Simulation summary

CaAgAsO4 (I-4) by MACE-MPA-0 (machine-learned potential) → average volume per atom 19 A^3/atom
Ba3CaO4 (Pm-3m) by HSE06 → average volume per atom 20 A^3/atom
ordered AlTe0.5S0.5 (P4/mmm) by vdW-DF-cx → average volume per atom 22 A^3/atom
CoWP2 (P63/mmc) by PET-OMat-S (machine-learned potential) → average volume per atom 13 A^3/atom
In2Al5GaB2P10 (Cm) by PET-OMat-S (machine-learned potential) → average volume per atom 20 A^3/atom
Zr4CoNi3Ge4 (I-42m) by SevenNet-0 (machine-learned potential) → average volume per atom 16 A^3/atom
AlIn3Ga2Te6 (Cm) by r²SCAN → average volume per atom 28 A^3/atom
galena (PbS) by r²SCAN → average volume per atom 27 A^3/atom [expt.: volume = 26.15 Å³/atom (diffraction)]